r2SCAN+D3 predicts that NaCaB5O6(OH)6·5H2O (space group P-1) has an incompressibility of 43 GPa.
Measurements on NaI (Fm-3m) find a bulk modulus of 15 GPa (cubic, polycrystal, 293 K). BEEF-vdW gives sodium iodide (space group Fm-3m) an incompressibility of 16 GPa.
Experimentally, HgSe (F-43m) has a bulk modulus of 51.7 GPa (zincblende). B3LYP predicts that tiemannite (mercury(II) selenide) has an incompressibility of 42 GPa.
In the lab, Li2IrO3 (C2/m) shows a bulk modulus of 106 GPa (single crystal, synchrotron single-crystal XRD to 3.8 GPa). revPBE, Reuss's bound, as under hydrostatic pressure predicts that alpha-Li2IrO3 (space group C2/m) has an incompressibility of 107 GPa.